With DFT (PBE), we obtain for tetragonal TmIr4B4 (P4_2/nmc) a bulk modulus of 262 GPa.
With DFT (PBE), we obtain for Fe3Sb2S4 (P21/c) a bulk modulus of 112 GPa.
Calculations on monoclinic CuSbS2 (C2/c) (spin-unpolarized) with r2SCAN meta-GGA yield a bulk modulus of 31 GPa. As measured, CuSbS2 (Pnma) has a bulk modulus of 49 GPa (single crystal, synchrotron single-crystal XRD in neon).
With r2SCAN meta-GGA, we obtain for rhombohedral CrWO3F3 (R3) a bulk modulus of 31 GPa.
With r2SCAN meta-GGA, we obtain for hexagonal CeRh3B2 (P6/mmm) a bulk modulus of 220 GPa.
Calculations on orthorhombic CsNaH2 (Cmcm) with r2SCAN meta-GGA yield a bulk modulus of 13 GPa.
With r2SCAN+rVV10, we obtain for monoclinic Y2ThGeSe3 (Cc) a bulk modulus of 75 GPa.
With DFT (PBE), we obtain for tetragonal HoB4 (P4/mbm) a bulk modulus of 181 GPa. When it is measured, the bulk modulus is 177.7 GPa (powder, 295 K, diamond-cell XRD to 10 GPa).
Calculations on orthorhombic ThTcB4 (Cmmm) with r2SCAN meta-GGA yield a bulk modulus of 235 GPa.
With r2SCAN+rVV10, we obtain for hexagonal KHgAs (P6_3/mmc) a bulk modulus of 32 GPa.
Calculations on CrOs2Be (Fm-3m) with r2SCAN meta-GGA yield a bulk modulus of 305 GPa.
With r2SCAN+rVV10, we obtain for orthorhombic CsSrI2Cl (Pnma) a bulk modulus of 18 GPa.